Computed values

r²SCANh predicts that Ca₂Rb₂PAs in P4mm has a calculated band gap of 2.4 eV.
B3LYP predicts that MgNaRbO₂ in C2/c (+3% equibiaxial strain in (001), other strain components zero) has a calculated band gap of 4.2 eV.
HSE12 predicts that PtCl₂Br₂ in P2/m has a calculated band gap of 1.9 eV.
HSE06 gives Pt₂LuLa in Amm2 a calculated band gap of 0.0 eV.
evGW@r²SCAN predicts that CdSiCl6 in R-3 has a calculated band gap of 5.3 eV.
HISS gives WCuAl in Imma a calculated band gap of 0.0 eV.
LDA gives Zn₄In₃Pd in P4/mmm a calculated band gap of 0.0 eV.
r2SCAN gives NiCuBa₂Ge₆ in Amm2 a calculated band gap of 0.0 eV.
LDA gives ZnInYLa in F4̄3m a calculated band gap of 0.0 eV.
In experiments on PbO2 (β, P42/mnm), the optical gap is 1.7 eV. HSE06 predicts that PbO₂ in Pnma (remark: doubtful) has a calculated band gap of 0.6 eV.
PBEsol gives PdNa₂H₆ in Fm3̄m a calculated band gap of 2.7 eV.
HSE06 predicts that Ba2BiSb2 in Immm has a calculated band gap of 0.0 eV.
As measured, GaAgS2 (I-42d) has a band gap of 2.73 eV. BEEF-vdW predicts that chalcopyrite GaAgS₂ has a calculated band gap of 1.1 eV.
HSE06 gives In₂Ti₆N in P4/mmm a calculated band gap of 0.0 eV.
HISS gives ilmenite (FeTiO₃) a calculated band gap of 3.4 eV.
LDA predicts that LaHCl₂ in P6₃/mmc has a calculated band gap of 4.0 eV.
HSE06 predicts that Al3BP3As in Pmm2 (-1% biaxial strain in the (001) plane) has a calculated band gap of 1.3 eV.
BEEF-vdW predicts that InCu₄Gd in F4̄3m has a calculated band gap of 0.0 eV.
r²SCAN-L gives ScSi₂ in P6/mmm a calculated band gap of 0.0 eV.
HSE06 gives GaIn₂ScN₄ in C2/m (+3% biaxial strain parallel to (010)) a calculated band gap of 1.6 eV.
PBEsol predicts that Zn₂HgTeSe₂ in Imm2 (remark: doubtful: the gap is so narrow that the bands may be crossed or inverted) has a calculated band gap of 0.0 eV.
HSE06 gives ZnCdMg₂Se₄ in Cm a calculated band gap of 2.6 eV.
r2SCAN predicts that Ni₄PdSc in F4̄3m has a calculated band gap of 0.0 eV.
PBEsol gives CoSrO₆I in P312 (remark: doubtful: two programs disagree under PBEsol) a calculated band gap of 1.3 eV.
PBEsol+DMFT gives CuO in P42/mmc (on the lattice of AgO) a calculated band gap of 2.2 eV.
ωB97X predicts that ordered In₀.₅Al₁.₅O₃ in R3̄ has a calculated band gap of 10.7 eV.
RS-DDH gives Al₂Se₂S in Cm a calculated band gap of 3.3 eV.
evGW@r²SCAN predicts that tetragonal scheelite VBiO₄ has a calculated band gap of 4.1 eV.
PBEsol+U gives ilmenite TiNiO₃ (uniaxial strain ∥ [0001]: -1.5%) (remark: not the ground state) a calculated band gap of 3.1 eV.
HISS+SOC predicts that Cu₂CaSe₂ in P3̄m1 has a calculated band gap of 2.3 eV.
r2SCAN gives Ta4CN3 in P2/m a calculated band gap of 0.0 eV.
In experiments on unstrained NbB2 (AlB2 type, P6/mmm), the band gap is 0 eV (a metal, no gap). rev-vdW-DF2 predicts that AlB2-type NbB₂ in P6/mmm (+0.8% biaxial strain parallel to (101̄0)) has a calculated band gap of 0.0 eV.